Calculated properties

Compound	Space group	System	Method	Calculated band gap [eV]	experimental value
hexagonal ZrBr3 (zirconium bromide)	P63/mcm	+2.4% biaxial strain parallel to (11-20)	PBE+D3(BJ)	0.00	-
hcp Pd	-	+2% equibiaxial strain in (10-10), other strain components zero	r²SCAN	0.00	unstrained Pd (Fm-3m): band gap = 0 eV (a metal, no gap)
monoclinic Pb5Se3Te2	C2/m	-	r2SCAN0	1.66	-
trigonal intermetallic FePtNi	P3m1	-1% biaxial strain parallel to (0001)	PBEsol	0.00	-
hexagonal SiO2	P6222	uniaxial strain ∥ [0001]: +1%	PBE+D3	5.53	unstrained SiO2 (phase not stated): band gap = 9.0 eV (indirect)
2H-MoTe2	P63/mmc	uniaxial strain ∥ [11-20]: -2%	HSE06@PBE	1.10	unstrained MoTe2 (2H, P63/mmc): band gap = 0.86 eV (300 K, near-infrared transmission in diamond anvil cell)
BiSnSbTe4	-	2D slab, +3% in-plane uniaxial strain perpendicular to the shortest lattice vector, other dimensions fixed	HSE06@PBE	0.83	-
rhombohedral Ga7P5As2	R3m	-1.5% biaxial strain parallel to (10-10)	HSE06	1.88	-
YSc2InN4	P2/m	-	GW (G₀W₀@PBE)	1.55	-
tetragonal intermetallic Y2PtZn	P4/mmm	-	r²SCAN	0.00	-
SnSe2	-	sheet	HSE03	1.26	-
triclinic NaH2As3O9	P-1	-0.5% biaxial strain parallel to (001)	PBEsol	2.82	-
rutile SnO2	P42/mnm	-2% biaxial strain in the (001) plane	HSEsol	2.45	unstrained SnO2 (P42/mnm): band gap = 3.5 eV (approximate)
rhombohedral GeSi13	R3m	+2% equibiaxial strain in (0001), other strain components zero	PBE	0.55	-
monoclinic MgZnO2 (magnesium zinc oxide)	C2/m	-	HSE06@PBE	4.01	Mg0.5Zn0.5O (alloy): band gap = 4.5 eV (film)
monoclinic Au3CuSi4 (gold copper silicide)	P2/m	-	PBEsol	0.00	-
MgGeO2	P4mm	at 3 GPa	HSE06@PBE	2.12	-
Ga2AlBN4	Cm	at 3 GPa	rVV10	1.82	-
InCl3 (indium chloride)	-	2D slab	PW91	3.76	-
orthorhombic LiGaS2 (lithium gallium sulfide)	Fdd2	-	PBE0@PBE	4.80	LiGaS2 (Pna21): band gap = 4.15 eV
Ti2N2O	Cmc21	-3% biaxial strain in the (100) plane, other dimensions held	PBEsol	2.21	-
ReMoS4	-	sheet, -0.8% uniaxial strain in its plane, at right angles to a shortest lattice vector	PBE	0.00	-
tetragonal CSi3	P-4m2	at 3 GPa	PBE	0.00	-
tetragonal BaCrSb2 (barium chromium antimonide)	I4/mmm	uniaxial strain ∥ [001]: +0.75%	PBE	0.00	-
WSeTe	P-6m2	-	GW (G₀W₀@PBE)	0.98	-
orthorhombic Pd2GeSi	Pmc21	shear strain of +5.4% between the [001] and [100] directions	PBE	0.00	-
rhombohedral CaTlScN2 (calcium thallium scandium nitride)	R3m	-	TPSS	1.86	-
TaNbO5	Pmm2	+5.4% shear strain between [010] and [100]	PBEsol	1.98	-
tetragonal SnHf2SiO8	I-4m2	-1.5% biaxial strain parallel to (110)	HSE06@PBE	5.51	-
w-BN	P63mc	-0.75% biaxial strain parallel to (0001)	GW (G₀W₀@PBE)	6.65	unstrained BN (hexagonal layered, P63/mmc): band gap = 6.08 eV (two-photon excitation spectroscopy)
WTe2	-	sheet, +1.6% uniaxial strain in its plane, at right angles to a shortest lattice vector, other dimensions held	PBEsol	1.13	-
orthorhombic intermetallic Mo5Cr2	Fmmm	-1% biaxial strain parallel to (001)	revPBE	0.00	-